{"formula": "CdZn3Te4", "sg": "R3m", "xc": "GW (G0W0@r2SCAN)", "theoretical band gap [eV]": 2.0}
{"formula": "Ba6InGaO10", "sg": "I-42m", "case": "-1.5% biaxial strain in the (001) plane", "xc": "DFT (PBEsol)", "density of states within about 0.4 eV of the Fermi level [states/eV per atom]": 1.021, "energy relative to the unstrained cell [meV/atom]": 2.486, "mean in-plane stress, positive in tension [GPa]": -1.698}
{"formula": "Hf3Zr5S4", "sg": "Cm", "xc": "optPBE-vdW", "volume [Å³/atom]": 20}
{"formula": "Sc2GaP", "sg": "Cmcm", "xc": "DFT (PBEsol)", "density of states within about 0.2 eV of the Fermi level [states/eV per atom]": 0.464, "shear modulus (Hill average) [GPa]": 51.56, "Young's modulus (Hill average) [GPa]": 129.9, "Poisson's ratio (Hill average)": 0.259, "longitudinal speed of sound in a polycrystal [km/s]": 6.136, "transverse speed of sound in a polycrystal [km/s]": 3.498}
{"formula": "V3Au2", "sg": "I4/mmm", "xc": "SevenNet-l3i5 (machine-learned potential)", "remark": "doubtful: it relaxed to a cell whose proportions differ from the given one's by over 8%; without LO-TO splitting", "highest zone-center phonon frequency [cm-1]": 299}
{"formula": "In2Ga2STe3", "sg": "P3m1", "case": "-1.5% biaxial strain in the (0001) plane", "xc": "HISS", "theoretical smallest direct gap [eV]": 1.467}
{"formula": "RbSnH", "sg": "P21/m", "xc": "HISS+SOC", "volume [Å³/atom]": 31}
{"formula": "indium niobate (InNbO4)", "sg": "F-43m", "xc": "DFT (r2SCAN)", "volume [Å³/atom]": 29, "experimental value": "InNbO4 (P2/c): volume = 11.96 Å³/atom (diffraction)"}
{"formula": "Ta4Se3S5", "sg": "P3m1", "xc": "rVV10", "lowest optical phonon at the zone centre (negative if imaginary) [cm⁻¹]": 83.07}
{"formula": "hafnium oxide (HfO2)", "sg": "Pmn21", "case": "strained +3.38% in shear between [100] and [010]", "xc": "PET-OMat-S+D3(BJ) (machine-learned potential)", "energy relative to the unstrained cell [meV/atom]": 3.495, "shear stress [GPa]": 2.978}
{"formula": "BiInSb2S6", "sg": "R3m", "xc": "r2SCAN+D3(BJ)", "remark": "without LO-TO splitting", "highest zone-center phonon frequency [cm-1]": 289}
{"formula": "HfNbV2N4", "sg": "P3m1", "xc": "hybrid DFT (HSE06)", "remark": "doubtful: the average over energy may be far from the value at the Fermi level itself, and can even change the other way", "density of states within about 0.2 eV of the Fermi level [states/eV per atom]": 0.181}
{"formula": "Si5C2Ge3", "sg": "Cm", "xc": "PET-OMat-S (machine-learned potential)", "lowest optical phonon at the zone centre (negative if imaginary) [cm⁻¹]": 92.58}
{"formula": "RbAgTiF6", "sg": "P312", "xc": "DFT (PBEsol)", "bulk modulus [GPa]": 22}
{"formula": "GaB4P4Sb", "sg": "I-4", "xc": "DFT (r2SCAN)", "transverse speed of sound in a polycrystal [km/s]": 5.356, "elastic Debye temperature [K]": 722.8}
{"formula": "YNi4Si", "sg": "Cmmm", "case": "at the lattice parameters of YNi4Al", "xc": "DFT (PBEsol)", "phonon-limited resistivity at 300 K [μΩ cm]": 17}